Calculated properties

At the HSE06 level, Cu3Sc3SiSe8 (P-4) (-3.6% biaxial strain in the (001) plane, other dimensions held) (remark: without LO-TO splitting) shows a maximum zone-center phonon frequency (no LO-TO splitting) of 439 cm-1.
According to r2SCAN, hcp Fe (P6₃/mmc) (-0.75% biaxial strain in the (11-20) plane) (remark: without LO-TO splitting) has a maximum zone-center phonon frequency (no LO-TO splitting) of 352 cm-1.
According to PET-OMat-S (machine-learned potential), CaScZn₄ (Pmmm) (remark: without LO-TO splitting) has a maximum zone-center phonon frequency (no LO-TO splitting) of 220 cm-1.
At the PET-OMAD-S (machine-learned potential) level, Zr₂Zn₂GaSn (P6̄m2) (remark: without LO-TO splitting) shows a maximum zone-center phonon frequency (no LO-TO splitting) of 251 cm-1.
At the PBEsol level, tetragonal YNbO₄ (I4₁/a) (-1.5% uniaxial strain along [001]) (remark: without LO-TO splitting) shows a maximum zone-center phonon frequency (no LO-TO splitting) of 783 cm-1. When unstrained YNbO4 (M fergusonite (monoclinic), C2/c) is measured, the highest zone-centre phonon is 815 cm⁻¹ (powder, Raman-active modes only, Raman spectroscopy).
According to r2SCAN, GaB2P3 (P3m1) (remark: without LO-TO splitting) has a maximum zone-center phonon frequency (no LO-TO splitting) of 767 cm-1.
According to HSE06, ScAgZnAl (F4̄3m) (remark: without LO-TO splitting) has a maximum zone-center phonon frequency (no LO-TO splitting) of 238 cm-1.
At the PBEsol level, Rb₂AuCuSe₂ (C2/m) (on the lattice of Cs2AuCuSe2) (remark: without LO-TO splitting) shows a maximum zone-center phonon frequency (no LO-TO splitting) of 308 cm-1.
At the PBEsol level, Y2ZnSb4 (P-4m2) (remark: without LO-TO splitting) shows a maximum zone-center phonon frequency (no LO-TO splitting) of 191 cm-1.
At the HSE06 level, TiNbMoSi₅ (P4/mmm) (remark: without LO-TO splitting) shows a maximum zone-center phonon frequency (no LO-TO splitting) of 363 cm-1.
According to Stillinger-Weber (force field), ordered CdS₀.₇₅Te₀.₂₅ (Cm) (-0.5% uniaxial strain along [100]) (remark: without LO-TO splitting) has a maximum zone-center phonon frequency (no LO-TO splitting) of 368 cm-1.
According to PBEsol, La₃YBi₄ (Cmmm) (+4.5% shear strain between [100] and [001]) (remark: without LO-TO splitting) has a maximum zone-center phonon frequency (no LO-TO splitting) of 153 cm-1.
At the PBEsol level, InAl₃AsSb₃ (Amm2) (remark: without LO-TO splitting) shows a maximum zone-center phonon frequency (no LO-TO splitting) of 337 cm-1.
At the HSE06 level, AcSCl (F4̄3m) (+0.5% biaxial strain in the (111) plane) (remark: without LO-TO splitting) shows a maximum zone-center phonon frequency (no LO-TO splitting) of 220 cm-1.
At the MACE-MPA-0 (machine-learned potential) level, YAg₅As (P4/mmm) (remark: without LO-TO splitting) shows a maximum zone-center phonon frequency (no LO-TO splitting) of 135 cm-1.
At the rVV10 level, LaFBrI (R3m) (remark: without LO-TO splitting) shows a maximum zone-center phonon frequency (no LO-TO splitting) of 282 cm-1.
At the PET-OMat-S (machine-learned potential) level, La₃FeSb (P4mm) (remark: without LO-TO splitting) shows a maximum zone-center phonon frequency (no LO-TO splitting) of 159 cm-1.
At the PBEsol level, La₂Ag₄ZnIn₃ (Amm2) (+2.25% shear strain between [100] and [010]) (remark: without LO-TO splitting) shows a maximum zone-center phonon frequency (no LO-TO splitting) of 229 cm-1.
According to r2SCAN+D3(BJ), Sc₂CF₂ (P3̄m1) (remark: without LO-TO splitting) has a maximum zone-center phonon frequency (no LO-TO splitting) of 664 cm-1.
According to r2SCAN, baddeleyite (ZrO₂) (remark: without LO-TO splitting) has a maximum zone-center phonon frequency (no LO-TO splitting) of 749 cm-1. When ZrO2 (P21/c) is measured, the highest zone-centre phonon is 757 cm⁻¹ (monoclinic, highest Raman-active mode, Raman spectroscopy).
At the HSE06 level, Fr₂MoAgI₆ (Fm3̄m) (remark: without LO-TO splitting) shows a maximum zone-center phonon frequency (no LO-TO splitting) of 173 cm-1.
At the optB88-vdW level, Sn2TiS3Se3 (P3m1) (remark: without LO-TO splitting) shows a maximum zone-center phonon frequency (no LO-TO splitting) of 321 cm-1.
At the HISS level, SrTaN2 (R-3m) (remark: without LO-TO splitting) shows a maximum zone-center phonon frequency (no LO-TO splitting) of 625 cm-1.
At the PBEsol level, ordered Si₀.₅Ge₀.₅ (Fmmm) (at 2 GPa) (remark: without LO-TO splitting) shows a maximum zone-center phonon frequency (no LO-TO splitting) of 500 cm-1. Measurements on Si0.5Ge0.5 (diamond-type random alloy, Fd-3m) find a highest zone-centre phonon of 490 cm⁻¹ (film, 300 K, Raman scattering).